Simulation summary

At the DFT-LDA level, lead incorporated on the indium sublattice (Pb(In)) in thortveitite-type In₂Ge₂O₇ in C2/m (1 in 6) (remark: doubtful: the moment doesn't fit the electron count, so bands are partly filled on this k-mesh) shows a total spin magnetic moment of the cell of 0.798 Bohr magnetons and a maximum local spin moment of 0.164 Bohr magnetons.
At the DFT (PBE) level, Al₄Sb₃As in P4̄3m shows a compression modulus of 52 GPa.
According to PET-MAD-S 1.6+D3(BJ) (machine-learned potential), AlBN₂ in Pmn2₁ has a formation energy per atom of -1.25 eV/atom.
According to HSE06@PBE, a (11-20) film of GaAlN2 (about 8 Å thick) has a VBM depth below vacuum of 6.57 eV.
According to PW91, arsenic incorporated on the nitrogen sublattice (As(N)) (site 4 of 6) in AlIn₅N₆ in P3m1 (1 in 24) (remark: doubtful: it includes the strain energy of another functional's geometry) has a substitution energy E_sub of 1.67 eV.
According to rSCAN, Ru₂NbTi in Fm3̄m (remark: doubtful) has a DOS near E_F (about ±0.4 eV) of 0.791 states/eV per atom.
Experimentally, SnAu (P63/mmc) has a volume of 22.35 Å³/atom (diffraction). At the DFT (PBEsol) level, delta-SnAu shows a volume per atom of 22.5 Å3/atom.
At the HSE06 hybrid DFT level, BiSbSe₃ in Pnma shows a computed bandgap energy of 1.43 eV.